First-principles data

Q: What does r2SCAN meta-GGA give for monoclinic NaN$_3$ (C2/m, no. 12) (remark: doubtful)?
A: The formation energy is -0.18 eV per atom.
In the lab, NaN3 (R-3m) shows a formation enthalpy of 5.19 kcal/mol (298 K).

Task: estimate the r2SCAN meta-GGA result for trigonal CoCuAl$_3$ (P3m1, no. 156).
Answer: formation energy -0.39 eV per atom

Task: estimate the optB86b-vdW result for trigonal PdNiSn$_2$ (P-3m1, no. 164).
Answer: formation energy -0.41 eV per atom

Task: estimate the PET-OMat-S (machine-learned potential) result for TiAl3-type VPt$_3$.
Answer: formation energy -0.46 eV per atom
As measured, it has a formation enthalpy of -110 kJ/mol (direct synthesis calorimetry at 1473 K).

Q: What does PET-MAD-S 1.6 (machine-learned potential) give for HfTi3N4 (P4/mmm)?
A: The formation energy is -1.96 eV per atom.

Q: What does DFT-LDA give for tetragonal BeHgS$_2$ (P-4m2, no. 115)?
A: The formation energy is -0.67 eV per atom.

Q: What does r2SCAN meta-GGA give for tetragonal ScGaAl$_2$N$_4$ (I-4, no. 82) (remark: doubtful: it includes the strain energy of another functional's geometry)?
A: The formation energy is -1.35 eV per atom.

Task: estimate the WC result for trigonal TiMoC (P3m1, no. 156) (remark: doubtful: it includes the strain energy of another functional's geometry).
Answer: formation energy -0.53 eV per atom

Task: estimate the DFT (PBEsol) result for L12 Pt$_3$Ag.
Answer: formation energy 0.03 eV per atom

Task: estimate the MACE-MPA-0 (machine-learned potential) result for rock-salt CdTe.
Answer: formation energy -0.31 eV per atom
Experiment gives CdTe (F-43m) a formation enthalpy of -101 kJ/mol (metal solution calorimetry).

Q: What does PET-MAD-S 1.6 (machine-learned potential) give for trigonal BaGaGeH (P3m1, no. 156)?
A: The formation energy is -0.62 eV per atom.

Q: What does PET-OMAD-S (machine-learned potential) give for tetragonal Sc$_2$BGe$_2$ (I4/mmm, no. 139)?
A: The formation energy is -0.16 eV per atom.

Q: What does rev-vdW-DF2 give for hexagonal BN (P-6m2, no. 187) (starting model isostructural with WC)?
A: The formation energy is 1.18 eV per atom.
In the lab, BN (phase not stated) shows a formation enthalpy of -254 kJ/mol, or -1.3161 eV/atom (298 K).

Task: estimate the vdW-DF-C09 result for MAX-phase Ti$_2$CGa (remark: doubtful: it includes the strain energy of another functional's geometry).
Answer: formation energy -0.87 eV per atom

Task: estimate the DFT (PBEsol) result for ZrScNi4Si4 (Cmmm).
Answer: formation energy -0.88 eV per atom

Task: estimate the r2SCAN meta-GGA result for tetragonal PdS (P4$_2$/mmc, no. 131).
Answer: formation energy -0.47 eV per atom
Experimentally, PdS (P42/m) has a formation enthalpy of -75 kJ/mol.